At the MACE-MPA-0 (machine-learned potential) level, Pt2Mo-type VNi2 [Immm] shows a wavenumber of the lowest-lying optical phonon at the Brillouin zone centre (negative if imaginary) of 146.8 1/cm.
At the PET-OMAD-S (machine-learned potential) level, monoclinic LiO8 [Cm] (pressurized to 1.5 GPa) (remark: without LO-TO splitting) shows a highest Γ-point phonon frequency of 1509 1/cm.
At the rVV10 level, Na2MoBr6 [R-3] (-1.5% uniaxial strain along [11-20]) (remark: without LO-TO splitting) shows a highest Γ-point phonon frequency of 221 1/cm.
At the PBEsol+DMFT level, Co3V2O8 [P-1] shows a maximum dynamically screened moment of a d shell in the paramagnetic state of 2.872 μB and an instantaneous d-shell moment (maximum over sites) of 2.903 μB.
According to MACE-MPA-0 (machine-learned potential), rhombohedral Be2Mg3Se5 [R3m] has an atomic volume of 23.1 Å³/atom.
According to r2SCAN+rVV10, monoclinic Ge2PtSe2S4 [Cm] has a harmonic mean of the directional hole effective masses of 0.542 m_0, a highest Gamma-point phonon wavenumber of the calculated cell of 352.6 1/cm and a mixing energy relative to Ge2PtS6 and Ge2PtSe6 in the C2/m structure of 12.56 meV per atom.
According to HSE06 hybrid DFT, hexagonal CdWN2 [P63/mmc] (lattice parameters set to ZnWN2 values) has a computed bandgap energy of 1.05 eV.
At the HSE06+D3(BJ) level, orthorhombic Ga2S3 [Cmc21] shows a ΔEf of -0.86 eV/atom. Experimentally, Ga2S3 (Cc) has a formation enthalpy of -122.8 kcal/mol (298 K).
At the HISS level, tetragonal TiMoN [P4/mmm] shows a DOS near EF (about ±0.2 eV) of 0.535 states/eV per atom and a Fermi velocity averaged over the Fermi surface of 5.353 10⁵ m/s.
At the OFR2 level, trigonal PbP [P-3m1] shows a computed bandgap energy of 0.00 eV.
According to mTASK, trigonal LaPbSbO6 [P312] has an electron effective mass m* of 0.70 m_0.
At the vdW-DF2 level, B19 MoIr [Pmma] (+2% biaxial strain in the (001) plane, other dimensions held) shows a DOS near EF (about ±0.2 eV) of 0.822 states/eV per atom, a Fermi velocity averaged over the Fermi surface of 4.999 10⁵ m/s, a strain energy Es of 23.17 meV per atom and a mean in-plane stress σ∥ (positive = tensile) of 11.14 GPa.
At the HSEsol level, tetragonal LiAgAl2Se4 [I-4] shows a second-order elastic constant C33 of 64.41 GPa, a second-order elastic constant C44 of 27.70 GPa, a VRH Poisson's ratio of 0.328, a longitudinal sound speed in the polycrystalline material of 4.223 km s⁻¹, a polycrystalline transverse sound velocity of 2.135 km s⁻¹ and a Debye temperature derived from elastic moduli of 249.6 K.
At the r2SCAN-L level, YTiIrZn [F-43m] shows an atomic volume of 18.1 Å³/atom.
According to mBJ, orthorhombic SrAlGaS4 [I222] has an electron effective mass m* of 0.54 m_0.
At the DFT (PBEsol) level, Rb4Pd2Se3S [Cm] shows an atomic volume of 27.9 Å³/atom.
At the DFT (PBEsol) level, CsKHfF6 [P312] shows a wavenumber of the lowest-lying optical phonon at the Brillouin zone centre (negative if imaginary) of 29.04 1/cm, an average electronic part of the relative permittivity of 1.926, a long-wavelength refractive index n∞ averaged over polarisation directions of 1.388 and an extraordinary minus ordinary refractive index of -0.021.
At the DFT-LDA level, 4H-ZnS [P63mc] (-2.4% [11-20] uniaxial strain) shows an atomic volume of 18.8 Å³/atom. Measurements on unstrained ZnS (4-layer polytype, P63mc) find a volume of 19.81 Å³/atom (diffraction).
At the LDA+SOC level, MnCoNiZn [F-43m] shows a DOS near EF (about ±0.2 eV) of 0.571 states/eV per atom, a maximum local spin moment of 2.780 μB and a largest single-atom μ_orb (magnitude) of 0.023 μB.
According to DFT (PBEsol), orthorhombic ScGe2TaO6 [Amm2] has a ΔEf of -2.33 eV/atom.
At the SevenNet-l3i5 (machine-learned potential) level, orthorhombic LaInOSe2 [Aem2] shows an atomic volume of 23.5 Å³/atom.
At the HSE06+D3 level, rhombohedral TaTe2H [R3m] (remark: without LO-TO splitting) shows a highest Γ-point phonon frequency of 1012 1/cm.
At the r2SCAN meta-GGA level, orthorhombic Hg4SeTe3 [Amm2] (remark: metallic, and in good metals electrons carry most of the heat; the lattice part leaves out scattering by electrons, so may be too high) shows a wavenumber of the lowest-lying optical phonon at the Brillouin zone centre (negative if imaginary) of 11.24 1/cm, a mean phonon thermal conductivity κph at a temperature of 300 K of 0.622 W/(m·K) and a κl,avg (300 K, no isotope scattering) of 0.623 W/(m·K).
At the Stillinger-Weber (force field) level, orthorhombic Cd4HgS4Te [Imm2] (+1% (001) biaxial strain) shows a wavenumber of the lowest-lying optical phonon at the Brillouin zone centre (negative if imaginary) of 50.35 1/cm.
At the OFR2 level, ZnInAl3 [Cm] shows an atomic volume of 19.1 Å³/atom.
According to BEEF-vdW, trigonal GeInSbSe [P3m1] has a wavenumber of the lowest-lying optical phonon at the Brillouin zone centre (negative if imaginary) of 38.26 1/cm.
According to SevenNet-l3i5 (machine-learned potential), BaSr2TiSn2O9 [P3m1] has a K0 of 149 GPa.
At the r2SCAN meta-GGA level, tetragonal MoNiGa [I4mm] (lattice parameters set to TaNiGa values) (remark: without LO-TO splitting) shows a highest Γ-point phonon frequency of 220 1/cm.
At the r2SCAN meta-GGA level, orthorhombic AlBr2I [Cmcm] (remark: without LO-TO splitting) shows a highest Γ-point phonon frequency of 320 1/cm.
According to DFT (PBEsol), tetragonal Sr2Cu2GeSi [P4mm] (remark: without LO-TO splitting) has a highest Γ-point phonon frequency of 274 1/cm.
At the HSE06 hybrid DFT level, TiNi5 [Cmmm] (-2% uniaxial strain along [001]) shows a wavenumber of the lowest-lying optical phonon at the Brillouin zone centre (negative if imaginary) of 162.9 1/cm.
At the r2SCAN+rVV10 level, tetragonal HfMoNi2Ge4 [P4mm] (remark: doubtful: it includes the strain energy of another functional's geometry) shows a ΔEf of -0.33 eV/atom.